DFT results

Calculations on SiCu3 [Pm-3m, #221] (lattice parameters set to PtCu3 values) with PBE (remark: doubtful) yield a mean Fermi speed of 9.378 10⁵ m/s.
Calculations on EuB6 (europium boride) [Pm-3m, #221] with revPBE+U yield a volume per atom of 10.6 Å3/atom. When EuB6 (Pm-3m) is measured, the volume is 10.51 Å³/atom (diffraction).